First-principles data

Task: estimate the HSE06 hybrid DFT result for the point defect Ta(Zr) in monoclinic ZrO2 [P21/c, no. 14] (Ta doping level: 25%).
Answer: calculated largest gap near EF 3.898 eV, calculated E_LUMO − E_HOMO 0.603 eV, total spin magnetic moment of the cell 1 μB and largest local magnetic moment (spin contribution) 0.306 μB
When undoped ZrO2 (P21/c) is measured, the band gap is 5.5 eV.

Q: What does r2SCAN meta-GGA give for the (11-20) surface of Cd2Zn2S3Te [P3m1] (4.0 Å film)?
A: The ionization potential (IP) is 6.24 eV.

Q: What does DFT (PBEsol) give for a (100)-oriented VNbO4 surface [I-4m2, no. 119] (slab thickness = 5.8 Å)?
A: The largest local magnetic moment (spin contribution) is 1.479 μB.

Q: What does MACE-MPA-0 (machine-learned potential) give for BeOs2Si [Fm-3m, no. 225]?
A: The volume per atom is 11.8 Å3/atom.

Task: estimate the DFT-LDA result for the (11-20) surface of Ga2PAs [P3m1] (7.8 Å film).
Answer: EA 3.96 eV

Task: estimate the DFT (PBEsol) result for the point defect Sb(Se) in PdSe2 [Pa-3, no. 205] (Sb doping level: 6.25%).
Answer: lattice constant a 6.173 angstrom, doped-site bond distance d_avg, averaged over the 4 nearest neighbours 2.628 angstrom and change in average atomic volume 1.074 %

Task: estimate the DFT (PBEsol) result for Sb substituting for Sn in rock-salt SnP [Fm-3m] (1 in 16).
Answer: density of states within about 0.4 eV of the Fermi energy 0.330 states/eV per atom

Q: What does DFT (PBE) give for VCoCu [I4mm, no. 107]?
A: The volume per atom is 12.0 Å3/atom.

Task: estimate the DFT (PBE) result for In2Ga2P3As [Amm2, no. 38].
Answer: mixing enthalpy with respect to Amm2 In4P3As and Amm2 Ga4P3As 24.12 meV per atom

Task: estimate the r2SCAN meta-GGA result for the (11-20) surface of Ta2BP [R-3m] (5.0 Å film).
Answer: density of states within about 0.2 eV of the Fermi energy 0.535 states/eV per atom

Q: What does MACE-MPA-0 (machine-learned potential) give for a (110)-oriented Ga2Cu surface [Fm-3m, no. 225] (slab thickness = 4.1 Å)?
A: The surface energy per unit area is 0.74 J/m².

Task: estimate the DFT (PBE) result for the (111) surface of awaruite (FeNi3) (slab thickness = 4.0 Å).
Answer: work function 4.70 eV